Simulation summary

SnGa₂In₂O₈ [C2/m], neutral O vacancy (next to 3 Ga and 1 In), 39-atom host supercell
functional: PBEsol
calculated widest gap near the Fermi level: 0.944 eV
calculated gap between filled and empty levels: 0.944 eV

In2Si2O7 [Fd-3m], Cd substituting for Si, 1 in 8
functional: r2SCAN+rVV10
calculated widest gap near the Fermi level: 1.975 eV
calculated gap between filled and empty levels: 0.275 eV

RuAl2 [I4/mmm], Hg substituting for Al, 10% Hg
functional: HSE06
calculated widest gap near the Fermi level: 0.291 eV
calculated gap between filled and empty levels: 0.000 eV
measured: undoped RuAl2 (Fddd): band gap = 0.3 eV (polycrystal, 95% dense, Arrhenius fit of resistivity above 500 K)

Cu₃Na₂KP₂ [R3̄m]
functional: optPBE-vdW
calculated widest gap near the Fermi level: 0.739 eV
calculated gap between filled and empty levels: 0.739 eV

HfBa₂S₄ [P2₁/m], neutral Hf on the Ba site (6-fold site), 28-atom host supercell
functional: PBEsol0
calculated widest gap near the Fermi level: 2.408 eV
net spin moment of the cell: 2 μB
largest spin moment on one atom: 0.791 μB

SnCu₂MgSe₄ [I4̄2m]
functional: revPBE0
remark: doubtful
calculated widest gap near the Fermi level: 1.611 eV

InSc₆YN₈ [C2/m], C replacing N (next to 4 Sc and 2 Y), site fraction 1/16
functional: HSE06
remark: doubtful: a hybrid seldom loses a moment, so this one has probably kept a false state from its start
calculated widest gap near the Fermi level: 0.621 eV
calculated gap between filled and empty levels: 0.000 eV
net spin moment of the cell: 0.000 μB
largest spin moment on one atom: 0.000 μB

delafossite ScCuO2 [R-3m], Te substituting for Cu, 1 in 7
functional: r2SCAN
calculated widest gap near the Fermi level: 1.596 eV
calculated gap between filled and empty levels: 0.000 eV
measured: undoped ScCuO2 (3-layer polytype, R-3m): optical gap = 3.88 eV (powder, UV-vis absorption spectra)

CdSrBaAs₂ [Cmc2₁], S replacing As (6-fold site), site fraction 1/12
functional: r2SCAN
calculated widest gap near the Fermi level: 0.933 eV
calculated gap between filled and empty levels: 0.000 eV

tetradymite (Bi₂Te₂S), Si replacing Bi, site fraction 1/14
functional: HSE06+D3
calculated widest gap near the Fermi level: 0.454 eV
calculated gap between filled and empty levels: 0.454 eV
net spin moment of the cell: 1 μB
largest spin moment on one atom: 0.153 μB
measured: undoped Bi2Te2S (R-3m): band gap = 0.22 eV (polycrystal, from the Seebeck coefficient against temperature)

ordered Rb₀.₅Li₀.₅Br [P4/nmm], Se replacing Br (6-fold site), site fraction 1/16
functional: r2SCAN+D3(BJ)
remark: doubtful: the cell's symmetry or starting geometry may have kept it from a lower structure
calculated widest gap near the Fermi level: 3.816 eV
calculated gap between filled and empty levels: 0.000 eV

matlockite-type BaFI
functional: HSE06
calculated widest gap near the Fermi level: 4.883 eV
calculated gap between filled and empty levels: 4.883 eV

monoclinic aluminium niobate
functional: HISS
calculated widest gap near the Fermi level: 6.019 eV
calculated gap between filled and empty levels: 6.019 eV

B8 magnesium telluride, Si replacing Mg, 12.5% Si doping
functional: HISS
calculated widest gap near the Fermi level: 1.786 eV
calculated gap between filled and empty levels: 1.786 eV
measured: undoped MgTe (F-43m): band gap = 3.5 eV (quoted in the Experimental column of Table 1)

ordered ZnSe₀.₂₅Te₀.₇₅ [Pmm2], Ga replacing Zn (next to 4 Te), site fraction 1/16
functional: r2SCAN+rVV10
calculated widest gap near the Fermi level: 1.395 eV
calculated gap between filled and empty levels: 0.000 eV

AcCsSSe [R3m]
functional: TASK
calculated widest gap near the Fermi level: 4.235 eV
calculated gap between filled and empty levels: 4.235 eV

Tl₂YLaS₄ [P2/m], neutral La on the Tl site (site 1 of 2), 32-atom host supercell
functional: HSE06
remark: doubtful: the moment doesn't fit the electron count, so bands are partly filled on this k-mesh
calculated widest gap near the Fermi level: 1.750 eV
calculated gap between filled and empty levels: 0.000 eV
net spin moment of the cell: 1 μB
largest spin moment on one atom: 0.251 μB

chalcopyrite ZnSiP2 [I-42d], Rh substituting for Zn, 1 in 8
functional: HSE06
remark: doubtful
calculated widest gap near the Fermi level: 0.351 eV
net spin moment of the cell: 1 μB
largest spin moment on one atom: 0.386 μB
measured: undoped ZnSiP2 (chalcopyrite, I-42d): band gap = 2.07 eV

GaIn₂PAs₂ [Pm], neutral In on the Ga site (next to 3 As and 1 P), 24-atom host supercell
functional: r2SCAN
calculated widest gap near the Fermi level: 0.368 eV
calculated gap between filled and empty levels: 0.368 eV

CdCa₂I₆ [C2/m], neutral Ca vacancy, 27-atom host supercell
functional: r2SCAN0
calculated widest gap near the Fermi level: 2.216 eV
calculated gap between filled and empty levels: 2.023 eV
net spin moment of the cell: 2 μB
largest spin moment on one atom: 0.388 μB

Ga5AlPAs5 [Cm], Te substituting for As (site 4 of 5), 1 in 20
functional: HSE06
calculated widest gap near the Fermi level: 1.486 eV
calculated gap between filled and empty levels: 0.000 eV

CoCNO₂H₅Cl₂ [C2/c]
functional: r2SCANh
calculated widest gap near the Fermi level: 3.523 eV
calculated gap between filled and empty levels: 3.523 eV
largest spin moment on one atom: 2.700 μB

cubic boron monoarsenide
functional: r2SCANh
calculated widest gap near the Fermi level: 1.868 eV
calculated gap between filled and empty levels: 1.868 eV
measured: band gap = 1.82 eV (zincblende)

elpasolite-type FeLiK₂F₆
functional: HSE06
calculated widest gap near the Fermi level: 5.118 eV
calculated gap between filled and empty levels: 5.118 eV
largest spin moment on one atom: 4.257 μB

PtSn₃S₇Te [R3m], neutral S vacancy (site 2 of 3), 24-atom host supercell
functional: r2SCANh+SOC
calculated widest gap near the Fermi level: 1.277 eV
calculated gap between filled and empty levels: 1.277 eV

PdAg₂O₂ [C2/m], neutral Ag vacancy, 35-atom host supercell
functional: PBEsol
calculated widest gap near the Fermi level: 0.433 eV
calculated gap between filled and empty levels: 0.000 eV

MgCdSe2 [Cm]
functional: BLYP+D3(BJ)
calculated widest gap near the Fermi level: 1.642 eV
calculated gap between filled and empty levels: 1.642 eV

Cd₇S₆Se [P1], Zn replacing Cd (site 4 of 7), site fraction 1/14
functional: N12
calculated widest gap near the Fermi level: 1.182 eV
calculated gap between filled and empty levels: 1.182 eV

Si2CN4 [Aea2], Ni substituting for C, 12.5% Ni
functional: HISS
calculated widest gap near the Fermi level: 3.242 eV
calculated gap between filled and empty levels: 3.199 eV

Zn3S2Te [P63mc]
functional: HSE06
calculated widest gap near the Fermi level: 1.245 eV
calculated gap between filled and empty levels: 1.245 eV

TiS3 [P21/m], Co substituting for S (site 3 of 3), 1 in 24
functional: DD-r2SCANH
calculated widest gap near the Fermi level: 0.643 eV
calculated gap between filled and empty levels: 0.643 eV
net spin moment of the cell: 1 μB
largest spin moment on one atom: 1.965 μB
measured: undoped TiS3 (P21/m): band gap = 1.0 eV

BaLaAgS3 [P21/m], neutral S-on-Ag antisite, 24-atom cell
functional: DD-RSH-CAM
calculated widest gap near the Fermi level: 1.260 eV
calculated gap between filled and empty levels: 1.213 eV
net spin moment of the cell: 1 μB
largest spin moment on one atom: 0.305 μB